We ran r2SCAN+rVV10 on Tl2ZrSnS4 (space group C2/c) and found that its magnetic moment is 0.0 μB per atom.
When a Ca2IrSi(0001) slab (space group R3m) is calculated with the study of adsorption in the RPA (on RPBE's orbitals and structures), the energy of CO on one atom less that at its best other site, in the RPA is 0.31 eV.
When TiMnAl (space group P3m1) is calculated with r2SCAN meta-GGA, the mean energy of a set of vacancies is 1.03 eV.
When Ga2AlS4 (space group R-3m) is calculated with r2SCAN+rVV10, the magnetic moment is 0.0 μB per atom.
We ran r2SCAN meta-GGA on MgW2N4 (space group Pnnm) and found that its density is 9.47 g/cm³, its energy above competing phases is 230 meV/atom, its cohesive energy is 5.84 eV/atom and its states at Fermi level is 0.46 per eV per atom.
When ThB4O8 (space group C2/c) is calculated with HSE06 hybrid DFT, the calculated least direct gap is 7.04 eV, the density is 5.97 g/cm³ and the energy above competing phases is -5 meV/atom.
We ran r2SCAN meta-GGA on lead-zinc melilite (Pb2ZnSi2O7) and found that its static dielectric constant is 17.
When TaSi2N4 (space group P63/mmc) is calculated with r2SCAN meta-GGA, the magnetic moment is 0.0 μB per atom.
We ran r2SCAN meta-GGA on Mn12Al14Pb3 (space group P4/mmm) and found that its volume is 16 Å³ per atom.
We ran r2SCAN meta-GGA on a BaCaZn(001) slab (space group P4/nmm) (remark: on (001), next to Ba, Ca and Zn) and found that its barrier to splitting adsorbed N2 in r2SCAN is 0.46 eV, its transition-state energy for splitting N2 in r2SCAN is -0.43 eV and its energy of N2's fragments side by side in r2SCAN is -1.92 eV.
When Ti8O15 (space group C2/m) is calculated with r2SCAN meta-GGA, the mean surface energy of the equilibrium shape is 0.58 J/m², the share of the equilibrium shape on its main form of face is 36 %, the flatness of the equilibrium shape is 1.96, the elongation of the equilibrium shape is 1.78, the sphericity of the equilibrium shape is 0.74 and the formation energy of a 5 nm particle is -3.132 eV per atom.
We ran r2SCAN meta-GGA on BaTa2O6 (space group Pbam) and found that its shear modulus is 70 GPa and its Young's modulus is 180 GPa.
When ReCo (space group P-6m2) is calculated with r2SCAN meta-GGA, the shear modulus is 118 GPa and the Young's modulus is 309 GPa.
We ran HSE06 hybrid DFT on Cs2K4SeS2 (space group P-3m1) and found that its calculated band gap is 3.0 eV.
We ran r2SCAN meta-GGA on Ba2NiGe2 (space group P21/m) and found that its calculated band gap is 0.0 eV.
When Al2SbAs (space group R3m) is calculated with HSE06 hybrid DFT, the calculated least direct gap is 1.19 eV and the calculated band gap with spin-orbit coupling is 0.97 eV.
When Mn2AuTe6 (space group Pnnm) is calculated with r2SCAN meta-GGA, the calculated band gap is 0.0 eV.
When CrHf2N4 (space group R3m) is calculated with r2SCAN meta-GGA, the volume is 12 Å³ per atom.
When Ca3ZnO (space group Pm-3m) is calculated with r2SCAN meta-GGA, the density is 3.02 g/cm³, the energy above competing phases is 55 meV/atom, the cohesive energy is 3.45 eV/atom and the states at Fermi level is 0.52 per eV per atom.
When PrNiSb2 (space group P4/nmm) is calculated with r2SCAN meta-GGA, the volume is 24 Å³ per atom.
When YF3 (Pnma) is measured, the volume is 11.96 Å³/atom (diffraction). When orthorhombic YF3 (space group Pnma) is calculated with r2SCAN+rVV10, the volume is 12 Å³ per atom.
When an α-silver orthovanadate(11-1) slab is calculated with r2SCAN+rVV10, the semilocal electron affinity is 4.53 eV and the semilocal ionisation energy is 5.61 eV.
When the (0001) facet of tristrontium silicate (Sr3SiO5) (space group P63mc) is calculated with r2SCAN meta-GGA (remark: may be polar), the surface energy is 1.3 J/m².
When a neutral vacancy on the nitrogen sublattice in HfTi4N (space group C2/c) is calculated with r2SCAN meta-GGA, the change of the net moment by a vacancy is 0.00 μB.